With PET-OMat-S (machine-learned potential), we obtain for KH2PO3S [Cm] (+3% biaxial strain parallel to (001)) a cell volume per atom of 15.8 Å^3/atom. Experiment gives unstrained KH2PO3S (Cm) a volume of 14.40 Å³/atom (293 K, diffraction). With MACE-MPA-0 (machine-learned potential), we obtain for CaAl2 [R-3m] (remark: doubtful: it relaxed to a cell whose proportions differ from the given one's by over 8%) a c11 of 29.68 GPa, a c12 of 25.84 GPa, a c13 of 33.97 GPa, a c33 of 82.26 GPa and a c44 of 36.99 GPa.